Formula & Space group & Functional & Heat of formation [eV/atom] & experiment \\
\hline
B2 GaRu & Pm$\bar{3}$m & BLYP & -0.13 & formation enthalpy -70.8 kJ/mol (powder, high-temperature direct synthesis calorimetry) \\
chrysoberyl (Al$_2$BeO$_4$) & - & DFT-HSE06 & -3.08 & formation enthalpy -2301 kJ/mol (298 K, Kubaschewski's thermochemical tables) \\
PrLuSe3 & Cmcm & r2SCANh & -2.23 & - \\
orthorhombic Ba$_2$SiO$_4$ & Pnma & DFT-PBE & -2.98 & formation enthalpy -2287.8 kJ/mol (298 K) \\
Li2Pd3B & P4332 & DFT-PBEsol & -0.46 & - \\
RbH$_3$Se$_2$O$_6$ & P2$_1$2$_1$2$_1$ & r2SCAN+rVV10 & -1.14 & - \\
antifluorite Li$_2$O & - & revPBE & -1.72 & formation enthalpy -140 kcal/mol \\
B$_4$C & Cm & r2SCAN+D4 & -0.13 & B4C (R-3m): formation enthalpy -71.1 kJ/mol (298.15 K) \\